At the PBEsol level, the sodium cobalt zirconium fluoride NaCoZr₂F₁₁ (C2/m) (uniaxial strain ∥ [010]: -2%) shows a cell volume per atom of 14.0 Å³/atom. When unstrained NaCoZr2F11 (C2/m) is measured, the volume is 13.98 Å³/atom (293 K, diffraction). At the PET-MAD-S 1.6 (machine-learned potential) level, rock-salt rubidium chloride (Fm3̄m) ((001)-plane biaxial strain: -1.5%) shows a cell volume per atom of 35.2 Å³/atom. In the lab, unstrained RbCl (Fm-3m) shows a volume of 35.60 Å³/atom (diffraction).